DFT results

According to HSE06@PBE, AlNbO4 (space group #44) ((001) biaxial strain, ε = +3%) has a theoretical E_g of 5.7 eV.
Experiment gives MoSSe (P3m1) a band gap of 1.96 eV (film, 1 layer, 13 K, scanning tunnelling spectroscopy). According to PBE0, MoSSe (space group #164) ([0001] axis strained uniaxially by +3%) has a theoretical E_g of 2.0 eV.
According to PBE0@PBE, BaMgSeTe (space group #160) has a theoretical E_g of 3.1 eV.
At the DFT (LDA) level, InGaAlP3 (space group #186) shows a theoretical E_g of 0.9 eV.
As measured, unstrained PdSe2 (Pbca) has a band gap of 0.4 eV (thermal gap). At the vdW-DF-cx level, pyrite-type PdSe2 ((001) biaxial strain, ε = +4.5%) shows a theoretical E_g of 0.0 eV.
At the DFT (PBEsol) level, Co2PdPtCu4 (space group #99) shows a theoretical E_g of 0.0 eV.
Experiment gives NbO2 (distorted rutile, body-centred tetragonal, I41/a) a band gap of 0.85 eV (film, optical absorption). At the LAK level, NbO2 (space group I41/a) shows a theoretical E_g of 0.7 eV.
According to revPBE+D3(BJ), Ga4NP3 (space group #115) (applied [100]–[001] shear of +6.75%) has a theoretical E_g of 0.5 eV.
At the DFT (PBEsol) level, Ta5NbC3N3 (space group Imm2) shows a theoretical E_g of 0.0 eV.
At the hybrid DFT (HSE06) level, Li3PbGaTe4 (space group #215) shows a theoretical E_g of 1.1 eV.
Measurements on CsNbWO6 (alloy, Fd-3m) find a band gap of 3.5 eV (diffuse reflectance). According to r²SCANh, CsNbWO6 (space group Imma) has a theoretical E_g of 3.9 eV.
At the DFT (PBE) level, GaAlSe3 (space group #8) shows a theoretical E_g of 0.6 eV.
According to PBEsol+D3(BJ), CuPt-ordered InP0.5As0.5 has a theoretical E_g of 0.2 eV.
According to DFT (PBE), CaZrO3 (space group P4mm) has a theoretical E_g of 3.6 eV.
According to hybrid DFT (HSE06), Hg2SeTe (space group P3m1) (+1% uniaxial strain along [11-20]) (remark: doubtful: the gap is so narrow that the bands may be crossed or inverted) has a theoretical E_g of 0.1 eV.
According to HSE06@PBE, ordered Sn0.5Si0.5O2 (space group #65) ((010) biaxial strain, ε = +0.5%) has a theoretical E_g of 3.9 eV.
According to GLLB-SC, PbZnSe2 (space group #160) has a theoretical E_g of 1.4 eV.
As measured, Si0.5Ge0.5 (alloy, amorphous) has an optical gap of 1.43 eV (film, hydrogenated a-Si,Ge:H, about 50 at.% Ge, magnetron sputtered, Tauc plot). According to PBE0@PBE, ordered Si0.5Ge0.5 (space group #8) has a theoretical E_g of 1.7 eV.
In the lab, PbTe (Fm-3m) shows a band gap of 0.31 eV (direct). At the GW (G0W0 from PBEsol) level, B1 PbTe shows a theoretical E_g of 1.0 eV.
According to rSCAN, InCuO (space group #67) has a theoretical E_g of 0.0 eV.
In the lab, LaPO4 (P21/c) shows a band gap of 8.7 eV. At the RPBE level, LaPO4 (space group #63) shows a theoretical E_g of 3.9 eV.
According to DFT (r2SCAN), ordered Ge0.5Si0.5O2 (space group #164) has a theoretical E_g of 4.4 eV.
At the PBE+D3 level, Na2LiS3 (space group Amm2) (at 1.5 GPa) shows a theoretical E_g of 0.5 eV.
At the DFT (PBEsol) level, LuAl3C3 (space group #194) (remark: doubtful: the gap is so narrow that the bands may be crossed or inverted) shows a theoretical E_g of 0.1 eV.